Simulation summary

With AM05, we obtain for BiNaK$_{2}$F$_{6}$ [P4/mmm, no. 123] an average volume per atom of 19.3 A^3/atom.

Calculations on wurtzite AlP (under biaxial strain of -1% in the (0001) plane) with GGA-PBEsol yield a (0001) out-of-plane strain of 0.541 %.

With GGA-PBEsol, we obtain for a 2D slab of WSSe (remark: without LO-TO splitting) a maximum zone-center phonon frequency (no LO-TO splitting) of 419 cm-1.

Calculations on ordered In$_{0.25}$Ga$_{0.375}$Al$_{0.375}$N [Pm, no. 6] with PBE0@PBE yield a calculated minimum direct energy gap of 2.880 eV.

With GGA-PBE, we obtain for beta-quartz GeO2 [P6222] an average volume per atom of 16.8 A^3/atom. When GeO2 (P42/mnm) is measured, the volume is 9.22 Å³/atom (diffraction).

With GGA-PBEsol, we obtain for 15R-ZnS a relative total energy (P63mc phase taken as zero) of 0.31 meV per atom.

Calculations on ordered Si$_{0.5}$Ge$_{0.5}$ [R-3m, no. 166] (under biaxial strain of +0.5% in the (0001) plane) with GLLB-SC yield a calculated minimum direct energy gap of 1.245 eV.

Calculations on TlP [Pm-3m, no. 221] with PBEsol+SOC yield an average volume per atom of 21.1 A^3/atom.

Calculations on GaAuAsCl [I2$_{1}$2$_{1}$2$_{1}$, no. 24] with MACE-MPA-0 (machine-learned potential) yield a ΔE$_{f}$ of -0.35 eV per atom.

Calculations on Al$_{3}$Ti$_{2}$C$_{4}$ [P6$_{3}$/mmc, no. 194] (lattice parameters set to Zr$_{2}$Al$_{3}$C$_{4}$ values) with LAK yield a N(E) within ~0.4 eV of E$_{F}$ of 0.176 states/eV per atom.

Calculations on a sheet of GeBi2Te4 (+0.5% uniaxial strain in its plane, at right angles to a shortest lattice vector) with HSE06@PBE yield a calculated minimum direct energy gap of 0.979 eV.

With PET-OMat-S (machine-learned potential), we obtain for NbGe$_{2}$Sb [R3m, no. 160] (remark: doubtful: it relaxed to a cell whose proportions differ from the given one's by over 8%) a ΔE$_{f}$ of 0.09 eV per atom.

Calculations on HgCoPb$_{2}$O$_{4}$ [P4/mmm, no. 123] with r²SCAN (remark: doubtful: it includes the strain energy of another functional's geometry) yield a ΔE$_{f}$ of -0.88 eV per atom.

With PBE+D3(BJ), we obtain for Nb3MoS8 [Cm] (+1.2% biaxial strain in the (100) plane) a N(E) within ~0.4 eV of E$_{F}$ of 0.522 states/eV per atom, an energy relative to the unstrained structure of 3.629 meV per atom and a mean in-plane stress (negative in compression) of 2.889 GPa.

Calculations on Hf$_{2}$ZnO$_{5}$ [Cmcm, no. 63] with SevenNet-l3i5 (machine-learned potential) yield a ΔE$_{f}$ of -2.97 eV per atom.

Calculations on Mo$_{3}$TaC$_{4}$ [Cmmm, no. 65] with PET-OMAD-S (machine-learned potential) (remark: without LO-TO splitting) yield a maximum zone-center phonon frequency (no LO-TO splitting) of 709 cm-1.